{"compound": "intermetallic Sc8Fe3RuPd4", "space_group": "#139", "system": "P = 9 GPa", "method": "GGA-PBEsol", "average DOS within approximately ±0.4 eV of the Fermi level [states/eV per atom]": 0.396}
{"compound": "CN2Pd", "space_group": "#194", "method": "PBEsol+SOC", "remark": "doubtful: a missing or small moment may come from starting with too little spin, or none", "average DOS within approximately ±0.4 eV of the Fermi level [states/eV per atom]": 0.329}
{"compound": "BCl4Na", "space_group": "#63", "method": "PET-MAD-S 1.6 (machine-learned potential)", "formation energy per atom [eV/atom]": -1.43}
{"compound": "intermetallic Co9AgCu2", "space_group": "#2", "system": "P-1 ordered phase, 67% dissimilar pairs", "method": "EAM (force field)", "bulk elastic modulus [GPa]": 153}
{"compound": "MgHg2Zn2Te5", "space_group": "C2221", "method": "SOGGA", "calculated electronic band gap [eV]": 0.44}
{"compound": "MnO6RaS", "space_group": "#149", "system": "P = 6 GPa", "method": "HSE12s", "max. atomic spin moment ms [μ_B]": 3.029}
{"compound": "HfI2Se", "space_group": "#160", "method": "vdW-DF2", "V/N [Å³/atom]": 39.4}
{"compound": "rock-salt yttrium monosulphide", "method": "AM05", "bulk elastic modulus [GPa]": 101, "expt.": "bulk modulus 96.95 GPa (single crystal, from ultrasonic single-crystal elastic constants)"}
{"compound": "cubic potassium cadmium trifluoride", "space_group": "#221", "method": "GGA-PBEsol", "formation energy per atom [eV/atom]": -2.39}
{"compound": "Nb3C2 (niobium carbide)", "space_group": "#127", "method": "HSE06", "bulk elastic modulus [GPa]": 287}
{"compound": "BiScO3", "space_group": "R3m", "method": "LAK", "calculated electronic band gap [eV]": 1.56}
{"compound": "C10H8Cl2F2N2Pt", "space_group": "#2", "system": "P = 1 GPa", "method": "LDA", "remark": "doubtful", "hole effective mass mh* harmonically averaged over directions [m_0]": 6.957}